Within r2SCAN+rVV10, Au1 C2 N3 (No. 63) (ε_biax = +1.2% in the (001) plane) is found to have a volume per atom of 13.8 Å³ per atom.
When SiC (R3m) is measured, the volume is 10.33 Å³/atom (diffraction). carborundum (SiC) (No. 156) was studied in AM05, where its volume per atom equals 10.3 Å³ per atom.
Within HSE06 hybrid DFT, Ti6CoCuRh4 (I4/mmm) (remark: doubtful) is found to have a volume per atom of 14.4 Å³ per atom.
RuB (I41md) was studied in DFT-LDA, where its volume per atom equals 9.9 Å³ per atom.
Within DFT-LDA, Cd1 Mg1 O2 (No. 160) (4 GPa) is found to have a volume per atom of 13.0 Å³ per atom.
Cr3 Fe1 Mo2 (No. 166) was studied in HSE06 hybrid DFT, where its volume per atom equals 12.4 Å³ per atom.
In experiments on CuAlSe2 (I-42d), the volume is 21.54 Å³/atom (diffraction). copper aluminum selenide (CuAlSe2) (No. 84) was studied in r2SCAN meta-GGA, where its volume per atom equals 26.4 Å³ per atom.
Within HSEsol, Ti2WRh3 (P4/mmm) is found to have a volume per atom of 14.2 Å³ per atom.
Within r2SCAN meta-GGA, Li1 Se8 (No. 5) is found to have a volume per atom of 28.4 Å³ per atom.
Within DFT-LDA, Mg2 Pb1 Se4 (No. 121) is found to have a volume per atom of 27.0 Å³ per atom.
Measurements on ZnPt3 (Pm-3m) find a volume of 14.75 Å³/atom (diffraction). Within DFT-LDA, Cu3Au-type ZnPt3 is found to have a volume per atom of 14.3 Å³ per atom.
Within GGA-PBEsol, Y2InGe (Amm2) is found to have a volume per atom of 24.6 Å³ per atom.
Au1 Ta2 (No. 69) was studied in HSE06 hybrid DFT, where its volume per atom equals 17.6 Å³ per atom.
Within r2SCAN meta-GGA, Li1 S2 Y1 (No. 141) (ε_biax = +1.6% in the (001) plane) is found to have a volume per atom of 21.0 Å³ per atom.
Cd1 Pb2 S4 Sn1 (No. 25) was studied in r2SCAN meta-GGA, where its volume per atom equals 24.5 Å³ per atom.
Al1 In1 S3 (No. 161) was studied in DFT-LDA, where its volume per atom equals 18.8 Å³ per atom.
Within PET-MAD-S 1.6 (machine-learned potential), As2 Ga1 In3 P2 (No. 38) is found to have a volume per atom of 25.7 Å³ per atom.
Within vdW-DF-cx, Nb2 Ti1 (No. 194) is found to have a volume per atom of 17.4 Å³ per atom.
I4 Li3 Tl1 (No. 65) was studied in PET-MAD-S 1.6+D3(BJ) (machine-learned potential), where its volume per atom equals 30.4 Å³ per atom.
Ba1 Ca1 (No. 221) was studied in r2SCAN meta-GGA, where its volume per atom equals 54.6 Å³ per atom.
Within r2SCAN meta-GGA, RuMoCN (Amm2) is found to have a volume per atom of 10.1 Å³ per atom.
In the lab, unstrained Zr3N4 (I-43d) shows a volume of 10.94 Å³/atom (diffraction). Within r2SCAN+SOC, c-trizirconium tetranitride (No. 220) (ε_biax = +1% in the (001) plane) is found to have a volume per atom of 11.3 Å³ per atom.
Cs1 H2 K1 Pd1 (No. 160) was studied in GGA-PBEsol, where its volume per atom equals 27.7 Å³ per atom.
Within r2SCAN+D3(BJ)-ATM, Na3TaS4 (I-42m) is found to have a volume per atom of 27.5 Å³ per atom.